We ran MACE-MPA-0 (machine-learned potential) on AlGaSb<sub>2</sub> [Pmc2<sub>1</sub>, orthorhombic] and found that its enthalpy of formation is -0.2 eV atom⁻¹.
We ran PBE on VMnP2S6 [C2] (remark: doubtful: it includes the strain energy of another functional's geometry) and found that its enthalpy of formation is -0.5 eV atom⁻¹.
When As<sub>4</sub>Mg<sub>3</sub>Ni<sub>3</sub> [P-43m, cubic] is calculated with MS2 (remark: doubtful: it includes the strain energy of another functional's geometry), the enthalpy of formation is -0.3 eV atom⁻¹.
When F<sub>4</sub>MgZn [I4<sub>1</sub>/amd, tetragonal] is calculated with PBE, the enthalpy of formation is -2.8 eV atom⁻¹.
When rock-salt TeY is calculated with PET-OMAD-S (machine-learned potential), the enthalpy of formation is -1.4 eV atom⁻¹.
We ran MACE-MPA-0+D3(BJ) (machine-learned potential) on Mg<sub>2</sub>O<sub>6</sub>SnZr [I4/m, tetragonal] and found that its enthalpy of formation is -2.5 eV atom⁻¹.
We ran PBEsol on Nb2IrCo5 [Amm2] and found that its enthalpy of formation is -0.3 eV atom⁻¹.
We ran LDA on CuLa<sub>2</sub>P<sub>2</sub>Se [P-6m2, hexagonal] (remark: doubtful: it includes the strain energy of another functional's geometry) and found that its enthalpy of formation is -0.8 eV atom⁻¹.
We ran PBE on Ge<sub>2</sub>SiSn [P3m1, trigonal] and found that its enthalpy of formation is 0.1 eV atom⁻¹.
We ran PBE on C<sub>2</sub>N<sub>3</sub>Nb<sub>5</sub> [R-3m, rhombohedral] and found that its enthalpy of formation is -0.9 eV atom⁻¹.
We ran MACE-MPA-0+D3(BJ) (machine-learned potential) on BiSb<sub>3</sub>SeTe<sub>5</sub> [R3m, rhombohedral] and found that its enthalpy of formation is -0.2 eV atom⁻¹.
We ran r2SCAN on Ag<sub>4</sub>CuIn<sub>2</sub>Ni [Pmm2, orthorhombic] and found that its enthalpy of formation is 0.0 eV atom⁻¹.
We ran PBE on As<sub>2</sub>CrFeP<sub>6</sub> [C2/c, monoclinic] and found that its enthalpy of formation is -0.2 eV atom⁻¹.
We ran rSCAN on S<sub>2</sub>Se<sub>2</sub>SnTi [P3m1, trigonal] (remark: doubtful: it includes the strain energy of another functional's geometry) and found that its enthalpy of formation is -0.9 eV atom⁻¹.
When Mg2ZrSiO6 [R3] is calculated with SevenNet-0 (machine-learned potential), the enthalpy of formation is -2.8 eV atom⁻¹.
When Al<sub>2</sub>NiTi [Fm-3m, cubic] is calculated with PBEsol (remark: doubtful), the enthalpy of formation is -0.3 eV atom⁻¹.
We ran MACE-MPA-0 (machine-learned potential) on CNa<sub>6</sub>Se [P-6m2, hexagonal] and found that its enthalpy of formation is 0.1 eV atom⁻¹.
We ran PET-OMat-S (machine-learned potential) on Hf<sub>2</sub>Se<sub>6</sub>Sn [P-3m1, trigonal] (remark: doubtful: it includes the strain energy of another functional's geometry) and found that its enthalpy of formation is -1.0 eV atom⁻¹.
When AgAs<sub>2</sub>BaFe [F222, orthorhombic] is calculated with PBE, the enthalpy of formation is -0.4 eV atom⁻¹.
We ran LDA on Sc2CoRuO6 [C2/m] (remark: doubtful: it includes the strain energy of another functional's geometry) and found that its enthalpy of formation is -2.4 eV atom⁻¹.
We ran PET-MAD-S 1.6 (machine-learned potential) on GeSi<sub>6</sub>Sn [R3m, rhombohedral] and found that its enthalpy of formation is 0.1 eV atom⁻¹.
Measurements on InSe (R3m) find a formation enthalpy of -118 kJ/mol (at 298 K). When InSe [I4/mcm, tetragonal] is calculated with revTPSS (remark: doubtful: it includes the strain energy of another functional's geometry), the enthalpy of formation is -0.4 eV atom⁻¹.
We ran LDA on GaScSe2Te [R3m] (remark: doubtful: it includes the strain energy of another functional's geometry) and found that its enthalpy of formation is -1.0 eV atom⁻¹.
We ran PBEsol on CoNi<sub>2</sub>W [Pmmm, orthorhombic] (remark: not the ground state) and found that its enthalpy of formation is 0.1 eV atom⁻¹.
When CaFH [F-43m, cubic] is calculated with LDA, the enthalpy of formation is -2.5 eV atom⁻¹.
We ran MACE-MPA-0 (machine-learned potential) on NiPbS2 [P-3m1] (remark: doubtful: it relaxed to a cell whose proportions differ from the given one's by over 8%) and found that its enthalpy of formation is -0.3 eV atom⁻¹.
We ran RPBE on Si<sub>4</sub>TaW [Cmmm, orthorhombic] (remark: doubtful: it includes the strain energy of another functional's geometry) and found that its enthalpy of formation is -0.3 eV atom⁻¹.
We ran PBEsol on CsCu<sub>2</sub>I<sub>3</sub> [Cmcm, orthorhombic] and found that its enthalpy of formation is -0.8 eV atom⁻¹.
When BiHf<sub>2</sub>KO<sub>6</sub> [P4/mmm, tetragonal] is calculated with PBEsol, the enthalpy of formation is -2.7 eV atom⁻¹.
We ran r2SCAN on VReS4 [P-3m1] (remark: doubtful: it includes the strain energy of another functional's geometry) and found that its enthalpy of formation is -0.7 eV atom⁻¹.
We ran MACE-MPA-0 (machine-learned potential) on O<sub>6</sub>Sc<sub>2</sub>SiZn [P-6m2, hexagonal] and found that its enthalpy of formation is -2.8 eV atom⁻¹.
We ran PBEsol on ScZn4 [I4/mmm] and found that its enthalpy of formation is -0.2 eV atom⁻¹.